Calculated properties

orthorhombic Na3PuO4 (space group Fmmm), neutral argon in an interstitial position, supercell size: 32 atoms
functional: r2SCAN
computed widest gap near the Fermi level: 0.601 eV
computed gap between filled and empty levels: 0.601 eV

Ga3BN3P (space group P3m1), neutral H interstitial, 32-atom cell
functional: HSE06
computed widest gap near the Fermi level: 0.624 eV
computed gap between filled and empty levels: 0.000 eV

rhombohedral perovskite potassium niobate
functional: HSE06
computed widest gap near the Fermi level: 3.679 eV
computed gap between filled and empty levels: 3.679 eV

α-PbO2-type tin dioxide
functional: HSE06
computed widest gap near the Fermi level: 3.218 eV
computed gap between filled and empty levels: 3.218 eV
experiment: SnO2 (Pbcn): band gap 3.74 eV (film, optical transmission)

trigonal ScAgSe2 (space group P-3m1), cadmium-on-silver substitution, substitution level 1/9
functional: HSE06
computed widest gap near the Fermi level: 1.360 eV
computed gap between filled and empty levels: 0.000 eV

hexagonal Na3Ca3AlSb4 (space group P63mc)
functional: HSE06
computed widest gap near the Fermi level: 1.028 eV
computed gap between filled and empty levels: 1.028 eV

MgCd2HgTe4 (space group Amm2), neutral Te vacancy (next to 2 Cd and 2 Mg), 32-atom cell
functional: PBEsol
computed widest gap near the Fermi level: 0.650 eV
computed gap between filled and empty levels: 0.650 eV

trigonal Sc3In2AlN6 (space group P-3m1), neutral indium vacancy defect, supercell size: 36 atoms
functional: DD-RSH-CAM
remark: doubtful: the moment doesn't fit the electron count, so bands are partly filled on this k-mesh
computed widest gap near the Fermi level: 2.512 eV
computed gap between filled and empty levels: 0.000 eV
net spin moment of the cell: 0.778 μB
largest spin moment on one atom: 0.163 μB

monoclinic MgMnBi2S4Br2 (space group C2/m), phosphorus-on-sulfur substitution (4-fold site), substitution level 1/12
functional: HSE06
remark: not the ground state
computed widest gap near the Fermi level: 1.071 eV
computed gap between filled and empty levels: 0.617 eV
net spin moment of the cell: 14 μB
largest spin moment on one atom: 4.507 μB

beta-bismuth niobate, silicon-on-oxygen substitution (site 6 of 8), substitution level 1/16
functional: r²SCANh
computed widest gap near the Fermi level: 1.559 eV
computed gap between filled and empty levels: 1.559 eV
experiment: undoped BiNbO4 (P-1): band gap 3.36 eV (powder, diffuse reflectance)

rhombohedral YSc2In2N5 (space group R3m)
functional: LDA (VWN)
computed widest gap near the Fermi level: 0.629 eV
computed gap between filled and empty levels: 0.629 eV

monoclinic ordered PbZr0.75Ti0.25O3 (space group Cm), sulfur-on-oxygen substitution (site 2 of 7), S doping level: 8.33%
functional: HSE06
computed widest gap near the Fermi level: 3.281 eV
computed gap between filled and empty levels: 3.281 eV